- B-type Sc2O3, under uniaxial strain of -1.5% in the [001] direction: r²SCAN (remark: without LO-TO splitting) highest phonon wavenumber at q = 0 (without LO–TO splitting) 698 cm^-1 [expt.: unstrained Sc2O3 (Ia-3): highest zone-centre phonon 669 cm⁻¹ (powder, Raman)]
- Sc4HfNbCo6 in I4/mmm: PBEsol volume 14.7 Å3/atom
- Sr4GeS5 in I4, tetragonal, at p = 2 GPa: HSE12s (remark: without LO-TO splitting) highest phonon wavenumber at q = 0 (without LO–TO splitting) 280 cm^-1
- BaZrPt in P4/nmm, tetragonal: HSE06 (remark: without LO-TO splitting) highest phonon wavenumber at q = 0 (without LO–TO splitting) 199 cm^-1
- Pb4SSe2Te in P2/m, monoclinic, (001) biaxial strain, ε = -1.6%: GFN1-xTB (tight binding) (remark: without LO-TO splitting) highest phonon wavenumber at q = 0 (without LO–TO splitting) 227 cm^-1
- Ti6MoWCo4 in I4/mmm, tetragonal: HSE06 formation energy -0.08 eV per atom
- SrCaTiPtO6 in I-4, tetragonal: SCAN+rVV10 (remark: doubtful) hole effective mass (harmonic mean over directions) 1.906 m0
- GaAl2N3 in Imm2, orthorhombic, +1.5% strain along the [001] axis, no transverse cell relaxation: PBEsol total (electronic + ionic) dielectric constant 9.2